Simulation summary

Compound & Symmetry & System & Theory & Remark & Result & experiment \\
\hline
monoclinic LiAgMn$_2$O$_4$ & P2/m & - & PBE & - & formation energy -1.40 eV/atom & - \\
10H-zinc sulfide & - & ε_[1$\bar{1}$00] = -3%, uniaxial & PBEsol & - & lattice constant a 3.714 Å; lattice constant c 31.10 Å; density 4.264 g/cm³; mean distance to the nearest neighbour 2.302 Å; shortest distance from S to its first shell of neighbours 2.302 Å; longest distance from S to its first shell of neighbours 2.319 Å & unstrained ZnS (phase not stated): density 4.06 g/cm³ (298 K); unstrained ZnS (wurtzite 10H, P63mc): a = 3.824, c = 31.2 Å \\
Pb3WO5BrCl & Cmcm & -3% biaxial strain in the (010) plane, other dimensions held & PBEsol0 & - & calculated band gap 3.81 eV & - \\
simple cubic bismuth & Pm$\bar{3}$m & - & SCAN & - & volume 33.9 Å³/atom & Bi (R-3m): volume 34.99 Å³/atom (4 K, diffraction) \\
L10 NiFe & P4/mmm & at 10 GPa & EAM (force field) & - & lowest optical phonon at the zone centre (negative if imaginary) 409.0 cm⁻¹ & - \\
orthorhombic VNb$_2$TaSi$_4$ & Pmm2 & - & PBE & - & density 7.148 g/cm³; mean distance to the nearest neighbour 2.606 Å; lattice constant a 3.221 Å; lattice constant b 7.945 Å; lattice constant c 4.812 Å; mean distance from the V site to its 10 nearest neighbours 2.704 Å & - \\
tetragonal WO$_2$ (tungsten dioxide) & P4$_2$/mnm & same cell size and shape as HfO$_2$ & PBEsol & - & density of states within about 0.2 eV of the Fermi level 0.849 states/eV per atom & - \\
monoclinic NbMo$_3$S$_6$Se$_2$ & Pm & - & GFN1-xTB (tight binding) & doubtful: it relaxed to a cell whose proportions differ from the given one's by over 8% & volume 17.6 Å³/atom & - \\